Computed values

Within rev-vdW-DF2, Zn at the Al position (ZnAl) in tetragonal Pt-Pd-Al compound Pt2PdAl [P4/mbm] (substitution level 1/8) is found to have a density of states within about 0.4 eV of the Fermi level of 0.578 states/eV per atom.

A neutral vacant Cd site (VCd) (site 6 of 6) in trigonal Cd6SSeTe4 [P3m1] (calculated in a cell of 36 atoms) was studied in r²SCAN (remark: doubtful: the moment doesn't fit the electron count, so bands are partly filled on this k-mesh), where its net spin moment of the cell equals 1.111 μB and its largest spin moment on one atom equals 0.199 μB.

Within PBEsol+DMFT, a (100) surface slab of hafnium titanium oxide (HfTi2O) (~9 Å thick, indexed on the ordered crystal's axes, outermost Ti replaced by Ge) is found to have a largest lasting moment of a d shell in the paramagnet of 0.141 μB, a largest instantaneous moment of a d shell of 1.586 μB and a mass enhancement of the quasiparticles of 1.090.

In at the Ge position (InGe) in tetragonal zirconium copper germanide (ZrCuGe) [I4/mmm] (substitution level 1/10) was studied in HISS, where its density of states within about 0.4 eV of the Fermi level equals 0.258 states/eV per atom.

Within PET-OMat-S (machine-learned potential), CsRb2Ag3As2 [R-3m] is found to have a bulk modulus of 17 GPa.

The (10-10) surface of BaPt2CuGa4 [R-3m] (4.9 Å film) was studied in r2SCAN+SOC, where its calculated band gap equals 0.00 eV.

tetragonal Ta-Ru-Au compound TaRuAu [I4mm] was studied in HSEsol, where its calculated band gap equals 0.32 eV.

Within r2SCAN+rVV10, trigonal Ni-Cu-In compound Ni2CuIn2 [P3m1] is found to have an energy of formation of -0.07 eV/atom.

Within HSE, orthorhombic Mg-Pd-Ga compound Mg3Pd3Ga2 [Cmcm] (remark: doubtful: it includes the strain energy of another functional's geometry) is found to have an energy of formation of -0.68 eV/atom.

An ultrathin sheet of hexagonal Ga2TeS [P63mc] (1-layer-thick film) was studied in rSCAN (remark: doubtful), where its electron affinity equals 3.75 eV.

tetragonal La-Au compound LaAu4 [I4/mmm] was studied in GGA-PBEsol, where its volume equals 20.9 Å³/atom.

When ScOsGe (P-62m) is measured, a = 6.928 Å. Within r²SCAN, ScOsGe [P-62m] is found to have a lattice constant a of 6.969 Å and a lattice constant c of 3.437 Å.

Within MACE-MPA-0+D3(BJ) (machine-learned potential), monoclinic Sn6Se11S [Cm] is found to have a shear modulus (Hill average) of 16.38 GPa, a Young's modulus (Hill average) of 41.27 GPa, a highest zone-centre vibration of the computed cell of 276.4 cm⁻¹, an energy of mixing from SnS2 and SnSe2 in the R-3m structure of 2.540 meV/atom and a Poisson's ratio (Hill average) of 0.260.

Within HSE, orthorhombic Zn8N4HF3 [C222] is found to have a volume of 11.0 Å³/atom.

Within r²SCAN, the (100) surface plane of monoclinic ruthenium cobalt silicide (RuCoSi2) [P21] (t_film = 9.1 Å) (remark: doubtful: it includes the strain energy of another functional's geometry) is found to have a surface energy of 2.69 J/m2.

A neutral Al interstitial in ScZr9Al2 [P4/mmm] (24-atom cell, from the pure elements) was studied in PET-OMat-S (machine-learned potential), where its defect formation energy equals 2.04 eV.

Within r²SCAN, neutral antisite Cu on the Mg sublattice (CuMg) in tetragonal Mg-Au-Cu compound MgAu5Cu4 [P4/mmm] (calculated in a cell of 40 atoms) is found to have a mean outward shift of the defect site's first shell of neighbours of -0.036 Å and a largest shift of a host atom of 0.141 Å.

The (110) surface plane of tetragonal Mg-Sc-Ag compound MgSc4Ag5 [P4/mmm] (t_film = 9.4 Å) was studied in LDA (remark: doubtful: it includes the strain energy of another functional's geometry), where its surface energy equals 1.28 J/m2.

Within HSE06+D3, WMoSSe3 [Pmc21] is found to have a calculated band gap of 1.51 eV.

A (110) surface slab of Ga2PAs (roughly 10 Å in thickness, outermost As sites occupied by Sb) was studied in LDA, where its calculated smallest direct gap equals 0.579 eV.

Fe at the Sn position (FeSn) in trigonal NbSnS2Se2 [P-3m1] (substitution level 1/4) was studied in HSE (remark: doubtful), where its spin polarisation near the Fermi level equals 24.84 % and its net spin moment of the cell equals 1.256 μB.

Within PET-MAD-S 1.6 (machine-learned potential), In at the Ag position (InAg) (site 1 of 4) in rhombohedral Ag-Cu-Al compound Ag4Cu3Al [R3m] (substitution level 1/16) is found to have a substitution energy of -0.05 eV.

The (100) surface of Cu7Al3 [C2/m] (6.4 Å film) was studied in HISS (remark: doubtful: it includes the strain energy of another functional's geometry), where its surface energy equals 1.74 J/m2.

Within GGA-PBEsol, neutral antisite Al on the Cr sublattice (AlCr) in tetragonal Zr-Cr-Al compound ZrCr2Al4 [I4/mmm] (calculated in a cell of 28 atoms) is found to have a density of states within about 0.4 eV of the Fermi level of 0.677 states/eV per atom.

Within r²SCAN, NiAu2Zn [P4mm] is found to have a lattice constant a of 2.885 Å, a lattice constant c of 7.041 Å, a density of 14.68 g/cm³, a mean distance to the nearest neighbour of 2.576 Å and a shortest distance between two atoms of 2.457 Å.

The (101) surface of MoRh3Zn2 [P4/mmm] (8.2 Å film) was studied in WC (remark: doubtful: it includes the strain energy of another functional's geometry), where its surface energy equals 2.50 J/m2.

Within r²SCAN, the (11-20) surface plane of trigonal Rh-Co-Ni compound Rh2Co3Ni [P3m1] (t_film = 7.7 Å) (remark: doubtful: it includes the strain energy of another functional's geometry) is found to have a surface energy of 2.34 J/m2.

Within GGA-PBEsol, TiTaNbMn3 [I4/mmm] is found to have a volume of 13.5 Å³/atom.

Within PET-MAD-S 1.6 (machine-learned potential), Ir at the Ti position (IrTi) in 1T-TiS2 [P-3m1] (substitution level 1/9) (remark: doubtful: it includes the strain energy of another functional's geometry) is found to have a substitution energy of 3.84 eV.

orthorhombic Ca3Pt3NiPd2Ge6 [F222] was studied in GGA-PBEsol, where its mean distance from Ni to its 4 nearest neighbours equals 2.359 Å.

La at the Ca position (LaCa) in monoclinic calcium yttrium copper germanide (Ca2YCu4Ge4) [C2/m] (substitution level 1/6) was studied in r²SCAN, where its substitution energy equals -0.61 eV.

The (100) surface plane of tetragonal Ag3AsS4 [I-42m] (t_film = 11.3 Å) was studied in optPBE-vdW (remark: doubtful: it includes the strain energy of another functional's geometry), where its surface energy equals 0.42 J/m2.